First-principles data

r²SCAN run on monoclinic CsCuPSe3 (space group P2_1/c) finished: mean atomic volume = 29.3 Å³/atom
r2SCAN+rVV10 run on AuIn5Te8 (space group P-42m) finished: mean atomic volume = 34.8 Å³/atom
r²SCAN run on TiCuAu3 (space group Cm) finished: mean atomic volume = 15.9 Å³/atom
r²SCAN run on cubic Li2CuSi (space group F-43m) finished: mean atomic volume = 12.2 Å³/atom
r²SCAN run on hexagonal Ni5Ge3 (space group P6_3/mcm) finished: mean atomic volume = 12.3 Å³/atom
r2SCAN+rVV10 run on Ge5SbTe4 (space group I4/mmm) finished: mean atomic volume = 25.5 Å³/atom
r²SCAN run on hexagonal Ta2NbN3 (space group P-62m) finished: mean atomic volume = 11.4 Å³/atom
rev-vdW-DF2 run on BeSiS3 (space group C2221) finished: mean atomic volume = 17.9 Å³/atom
r²SCAN run on α-gallium fluoride, NM calculation finished: mean atomic volume = 11.6 Å³/atom; vs lab value: GaF3 (R-3c): volume = 11.77 Å³/atom (293 K, diffraction)
r²SCAN run on tetragonal RhTl3 (space group P4_2/mnm) finished: mean atomic volume = 24.6 Å³/atom
r²SCAN run on CaV2O6 (space group P-3) finished: mean atomic volume = 11.9 Å³/atom
r2SCAN+U run on monoclinic Bi3Ni2TaO9 (space group P2_1/c) finished: mean atomic volume = 12.4 Å³/atom